Calculated properties

Formula & Space group & Case & experiment & Method & Result \\
\hline
ordered Sn0.5Ge0.5P2 & Pbam, orthorhombic & - & - & DFT (r2SCAN) & volume 24.4 Å^3/atom \\
Ga3Se4 & Pnma, orthorhombic & - & - & r2SCAN+rVV10 & mass per unit volume 4.88 g/cm^3; decomposition energy ΔEd (compound minus competing phases) 19 meV atom⁻¹; E_coh per atom 3.51 eV/atom \\
AuCu4Pd5Ni2 & P-3m1, trigonal & - & - & DFT (r2SCAN) & Young's modulus E 132 GPa \\
Pd2CoSc & P4/mmm, tetragonal & (101) surface & - & DFT-PBEsol & electron work function 4.13 eV \\
ZrWMoO7 & P1 & - & - & r2SCAN+rVV10 & mass per unit volume 6.74 g/cm^3; decomposition energy ΔEd (compound minus competing phases) 79 meV atom⁻¹; E_coh per atom 6.67 eV/atom; electronic DOS g(EF) 0.08 per eV per atom \\
iron orthovanadate (FeVO4) & P2_1, monoclinic & - & FeVO4 (P-1): ordered moment = 4.51 μB (for Fe, the largest of three sites, along the ellipse's major axis, at 2 K, by neutron diffraction) & r2SCAN+U & largest local moment 3.86 Bohr magnetons; magnetization 0.00 T; energetic preference for ferromagnetism over the lowest-lying alternative ordering -125.7 meV per magnetic atom \\
layered LiVO2 & R-3m & - & - & r2SCAN+U & computed Eg^dir 1.46 eV \\
zirconium nitride fluoride (ZrNF) & F-43m, cubic & - & - & hybrid DFT (HSE06) & computed Eg^dir 5.15 eV \\
Zr9C & R3m, rhombohedral & - & - & DFT (r2SCAN) & magnetic moment per atom 0.00 μB/atom \\
Be2AlPN4 & I-4 & - & - & DFT (r2SCAN) & volume 8.4 Å^3/atom \\
SrLa5Ni2N6 & P4/mmm & (111) surface & - & DFT (r2SCAN) & surface energy σ 0.86 J/m^2 \\
ScGeBO5 & P2_1/c, monoclinic & - & - & DFT (r2SCAN) & volume 10.3 Å^3/atom \\